DFT results

Crystal; Symmetry; System; Theory; Remark; Result; experimental value
Sn3Ge3Si4; Imm2; -0.75% uniaxial strain along [010]; PBE; -; volume 25.6 Å³ per atom; -
Hf2 O6 Pb1 Sr1; P4/mmm, tetragonal; constrained to the SrPbTi2O6 lattice; LDA; -; calculated band gap 3.62 eV; -
BPO4; P3221; at 15 GPa; PBE; -; enthalpy relative to the P3121 structure -0.01 meV/atom; -
Co1 Ni3 Si4; R3, rhombohedral; -; PBE; -; "lattice constant a 6.360 Å; lattice constant c 7.727 Å; density 6.393 g/cm³; mean distance to the nearest neighbour 2.352 Å; shortest distance from Si to its first shell of neighbours 2.320 Å; longest distance from Si to its first shell of neighbours 2.793 Å"; -
Mo2 Ta2 W1; C2/m, monoclinic; +1% biaxial strain parallel to (001); EAM (force field); -; volume 16.7 Å³ per atom; -
Ga8 Zr1; I4/mmm, tetragonal; -; PET-OMAD-S (machine-learned potential); -; volume 17.2 Å³ per atom; -
ordered Ge0.7Si0.3; R3m, rhombohedral; -0.8% biaxial strain parallel to (10-10); PET-OMat-S (machine-learned potential); -; "energy relative to the unstrained cell 1.386 meV/atom; mean in-plane stress, positive in tension -1.238 GPa"; -
In1 Lu2 N3; Immm, orthorhombic; -; PBE; -; bulk modulus 171 GPa; -
In8 S1 Se5 Te2; -; 2D sheet, uniaxial ΔL/L0 = -3% along the in-plane direction orthogonal to a shortest lattice vector; PBE+D3(BJ); -; electron affinity 4.12 eV; -
Hf1 O6 Zr2; P-3m1, trigonal; -; PBE; -; electron effective mass 0.91 electron masses; -
vanadium diselenide; -; 2D sheet; MS2; -; "density of states within about 0.2 eV of the Fermi level 0.435 states/eV per atom; spin polarisation near the Fermi level 70.46 %; largest spin moment on one atom 1.228 μB"; -
CaSnMoO6; P312; -; PBE; -; formation energy -2.08 eV per atom; -
2H-aluminum nitride; -; -; PET-OMat-S+D3(BJ) (machine-learned potential); -; volume 10.4 Å³ per atom; volume = 10.43 Å³/atom (diffraction)
Nb1 O4 Zr1; P-4m2, tetragonal; -; PET-OMat-S (machine-learned potential); -; "shear modulus (Hill average) 66.07 GPa; Young's modulus (Hill average) 174.6 GPa; elastic constant C11 338.2 GPa; elastic constant C12 195.0 GPa; elastic constant C13 60.48 GPa; elastic constant C33 234.1 GPa"; -
Co2 Cu4 Pt1; R3m, rhombohedral; -; MACE-MPA-0 (machine-learned potential); -; elastic constant C44 50.49 GPa; -
LaZnSn; Ima2; -; WC; doubtful: it includes the strain energy of another functional's geometry; formation energy -0.57 eV per atom; -
Co1 Ir1; R-3m, rhombohedral; ε_biax = +1% in the (0001) plane, all other strains zero; PBEsol; -; "density of states within about 0.4 eV of the Fermi level 1.312 states/eV per atom; largest spin moment on one atom 1.501 μB; energy relative to the unstrained cell 5.786 meV/atom; mean in-plane stress, positive in tension 7.304 GPa"; -
LiC; Immm; -2% biaxial strain in the (001) plane; PBE; -; "lattice constant a 3.556 Å; lattice constant b 4.734 Å; lattice constant c 5.407 Å; density 1.383 g/cm³; mean distance to the nearest neighbour 1.710 Å; shortest distance from C to its first shell of neighbours 1.255 Å"; "LiC (Immm): a = 3.656, b = 4.834, c = 5.442 Å (single crystal, powder X-ray diffraction, on the paper's own axes); unstrained LiC (orthorhombic, Immm): density = 1.3 g/cm³"
C2 Ta1 V1; P4/mmm, tetragonal; -; PET-OMat-S (machine-learned potential); -; bulk modulus 299 GPa; -
CoNiCuAl; F-43m; -; RPBE; not the ground state; "density of states within about 0.2 eV of the Fermi level 1.296 states/eV per atom; mean Fermi velocity 2.367 10⁵ m/s; spin polarisation near the Fermi level -65.12 %; largest spin moment on one atom 1.119 μB"; -
ZrWSi4; C2/m; -; PET-MAD-S 1.6 (machine-learned potential); -; bulk modulus 142 GPa; -
SrAlGeH; P3m1; -; r²SCAN; -; volume 19.4 Å³ per atom; -
BiTaS2Se2; P3m1; at 1.5 GPa; r2SCAN+rVV10; -; density of states within about 0.2 eV of the Fermi level 0.664 states/eV per atom; -
ordered Ba0.5Sr0.5Pt5; P6/mmm, hexagonal; -; LAK; -; volume 20.0 Å³ per atom; -